LDA gives orthorhombic SiGe2N4 (Imma) a computed band gap of 2.40 eV. PBEsol predicts that cubic Nb12Al2GaSn (Fm-3) has an energy of formation of -0.20 eV/atom. HSE06@PBE gives the (11-20) trigonal Rb2PdC2 surface (P-3m1) (5.3 Å film) an ionization energy of 2.25 eV. HSE06 predicts that a nanosheet of rhombohedral SnSb2Se2Te2 (R3m) (2 layers) (remark: doubtful: the step to a band edge, which was taken from another method's bands, may not hold here) has an ionization energy of 5.28 eV. PBEsol gives Al substituting for Zn (site 2 of 5) in MgZn5O6 (P3m1) (1 in 15) a lattice constant a of 3.239 Å, a lattice constant c of 15.58 Å, a mean distance from the doped site to its 4 nearest neighbours of 1.804 Å and a change in volume per atom of -0.006 %. HSE06@PBE gives the (100) surface of CsKH2F4 (I422) (14.8 Å film) (remark: doubtful: the cells may differ in a second way, such as a distortion that only some of them made, so their differences needn't come from the stated change) a computed band gap of 8.47 eV. r2SCAN gives the (111) cubic TaRu3 surface (Pm-3m) (4.5 Å film) a density of states within about 0.2 eV of the Fermi level of 1.121 states/eV per atom. rSCAN gives the (110) surface of chalcopyrite BeSiN2 (I-42d) (10.1 Å film) (remark: doubtful: it includes the strain energy of another functional's geometry) a surface energy of 2.66 J/m2. PBEsol gives the (10-10) wurtzite CdTe surface (16.2 Å film) an electron affinity of 4.30 eV. Experimentally, CdTe (F-43m) has an electron affinity of 4.2 eV. LDA predicts that the (001) α-Al surface (10.1 Å film) has a work function of 4.42 eV. Experiment gives it a work function of 4.41 eV (fcc, (001) face). PBEsol gives the (110) cubic MoRu2Al surface (Fm-3m) (4.3 Å film) a mean distance to the nearest neighbour of 2.473 Å, a distance between the film's outermost nuclei of 2.511 Å and a shortest distance between two atoms of 2.414 Å. PET-OMAD-S (machine-learned potential) predicts that a nanosheet of 2H-TaS2 (1 layer) (remark: doubtful: it includes the strain energy of another functional's geometry) has an energy of formation of -1.11 eV/atom. PBE predicts that CrB-type CaSi (Cmcm) has a density of states within about 0.2 eV of the Fermi level of 0.457 states/eV per atom and a mean Fermi velocity of 3.813 10⁵ m/s. LDA predicts that the (11-20) 2H-CuInO2 surface (8.2 Å film) has a mean distance to the nearest neighbour of 1.874 Å, a distance between the film's outermost nuclei of 6.503 Å and a shortest distance between two atoms of 1.788 Å. PBE predicts that the (010) marcasite-type FeP2 surface (Pnnm) (11.3 Å film) (remark: doubtful) has an ionization energy of 5.26 eV. PBEsol predicts that Co-site Pt (next to 4 Co, 4 Fe and 4 Ni) in tetragonal Fe2Co3Ni3 (P4mm) (8.33% Pt) has a lattice constant a of 3.505 Å, a lattice constant c of 6.991 Å, a mean distance from the doped site to its 12 nearest neighbours of 2.530 Å and a change in volume per atom of 1.713 %. optB88-vdW predicts that Ta2WMoS8 (Pmm2) has a density of states within about 0.4 eV of the Fermi level of 0.414 states/eV per atom. PBE predicts that the (101) tetragonal Ni2B surface (I4/mcm) (8.0 Å film) (remark: doubtful: it includes the strain energy of another functional's geometry) has a surface energy of 2.24 J/m2. optB88-vdW gives the (100) surface of Mo4Re (C2/m) (6.4 Å film) a work function of 3.98 eV. vdW-DF-cx gives a nanosheet of Sc2Te3 a computed widest gap near the Fermi level of 0.424 eV and a computed gap between filled and empty levels of 0.424 eV. LDA predicts that Heusler Co2FeSi has a mean Fermi velocity of 2.293 10⁵ m/s and a largest spin moment on one atom of 2.574 μB. Experiment gives it an ordered moment of 2.6 μB (L2_1 full Heusler, for Fe, 300 K, XMCD at L2). AM05 predicts that monoclinic KSbO2 (C2/c) has a computed band gap of 1.86 eV. PET-OMat-S (machine-learned potential) predicts that monoclinic Ni3In2Sb2 (C2/m) has a bulk modulus of 87 GPa. PBEsol predicts that neutral interstitial Fe in rhombohedral MnFeTi2O6 (R3) (40-atom cell) (remark: not the ground state) has a largest shift of a host atom of 0.390 Å.